Ta4Rh2C (Fd-3m, no. 227) was studied in r²SCAN, where its G equals 93 GPa and its Young's modulus (Y) equals 249 GPa.
Within r²SCAN, Fe2Co3 (I4/mmm) is found to have an average volume per atom of 11 Å3/atom.
the Ca2OBr2(100) surface (P21/m, no. 11) was studied in r²SCAN, where its surface energy σ equals 0.2 J m-2.
Within HSE, SnGe3O8 (Cmmm, no. 65) is found to have a computed E_gap of 3.3 eV.
strontium aluminate (SrAl2O4) (C2, no. 5) was studied in r²SCAN+rVV10, where its average volume per atom equals 14 Å3/atom. Measurements on SrAl2O4 (P21) find a volume of 13.71 Å³/atom (diffraction).
KNaLiP7 (P212121, no. 19) (temperature: 300) was studied in r²SCAN, where its lattice thermal conductivity along the most conductive direction at 300 K (BTE, r2SCAN) equals 0.49 W m⁻¹ K⁻¹, its isotopically pure average lattice thermal conductivity at 300 K (r2SCAN, BTE) equals 0.46 W m⁻¹ K⁻¹, its proportion of heat-carrying phonon scattering due to four-phonon interactions in an r2SCAN BTE calculation at 300 K equals 15.0 %, its Λ at κ_cum/κL = 0.5 (r2SCAN phonon BTE, 300 K) equals 11.7 nm, its r2SCAN-BTE κl ∥ a at 300 K equals 0.45 W m⁻¹ K⁻¹ and its lattice contribution to the thermal conductivity along b at 300 K (Boltzmann transport, r2SCAN meta-GGA) equals 0.43 W m⁻¹ K⁻¹.
Within r²SCAN+rVV10, CsGe (C2/c, no. 15) is found to have a crystallographic density Dx of 4.34 g cm⁻³, a formation energy ΔEcp relative to the most competing phases of 10 meV/atom and an atomization energy per atom of 2.75 eV atom⁻¹. Experiment gives CsGe (cubic, P-43n) a density of 4.28 g/cm³.
The (011) surface of Er2HfS5 (Pnma) was studied in r²SCAN+rVV10, where its surface energy σ equals 0.9 J m-2.
Ta4CrSi3 (I4/mcm, no. 140) (no spin) was studied in r²SCAN, where its formation energy per atom equals -0.5 eV atom⁻¹.
CdZnGa3As3S2 (Pmn21, no. 31) was studied in r²SCAN, where its bulk modulus K equals 70 GPa.
Within r²SCAN+U, KGaV2O7 (P21, no. 4) is found to have a formation energy per atom of -2.3 eV atom⁻¹.
Zr4N4SeBr2 (R-3m) was studied in r²SCAN+D4, where its crystallographic density Dx equals 5.77 g cm⁻³ and its formation energy ΔEcp relative to the most competing phases equals 6 meV/atom.
LuBiO2 (R-3m, no. 166) was studied in r²SCAN, where its bulk modulus K equals 121 GPa.
AgBiSe2 (Fd-3m) (temperature: 600, bands: hse06, carriers: electrons, doping: 19) was studied in strained cells' stresses (r²SCAN+rVV10), where its longitudinal elastic constant supplied to AMSET equals 94 GPa.
Mn2Ge (P-3m1, no. 164) was studied in r²SCAN, where its magnetic moment per atom equals 0.0 μB per atom.
Within G0W0 from r²SCAN, MgSiAs2 (Pna21) (start: r²SCAN) is found to have a minimum direct G0W0 band gap (r2SCAN starting point) of 2.62 eV and a difference between the direct and fundamental band gaps (G0W0 from r2SCAN) of 0.21 eV. Experimentally, MgSiAs2 (I-42d) has a band gap of 1.83 eV.
BaZn(BO3)F (P-6, no. 174) was studied in r²SCAN, where its computed E_gap equals 4.2 eV. Experimentally, BaZn(BO3)F (P-6) has an optical gap of 5.56 eV (UV cut-off).
Li3Y13O10N6 (R-3m, no. 166) was studied in r²SCAN, where its formation energy per atom equals -2.7 eV atom⁻¹.
Within HSE, Tl2Cd2O3 (P21/c, no. 14) is found to have a magnetic moment per atom of 0.0 μB per atom.
In2TeS4 (I4/m, no. 87) was studied in HSE, where its computed minimum direct band gap equals 2.71 eV.
Within r²SCAN, CaAlO(BO3) (C2/c, no. 15) is found to have a G of 28 GPa and a Young's modulus (Y) of 75 GPa.
FeTi3Nb2O12 (Pmna) was studied in r²SCAN+U, where its crystallographic density Dx equals 4.83 g cm⁻³ and its formation energy ΔEcp relative to the most competing phases equals 32 meV/atom.
GaAlO3 (R-3, no. 148) was studied in HSE, where its computed minimum direct band gap equals 6.22 eV, its bandgap calculated with spin–orbit coupling (SOC) equals 6.08 eV, its crystallographic density Dx equals 5.32 g cm⁻³ and its formation energy ΔEcp relative to the most competing phases equals 19 meV/atom. Experimentally, GaAlO3 (alloy, R-3c) has a band gap of 6.45 eV (film, XPS energy-loss onset).
Within r²SCAN, KSi2As3 (C2/c, no. 15) is found to have a G of 21 GPa and a Young's modulus (Y) of 53 GPa.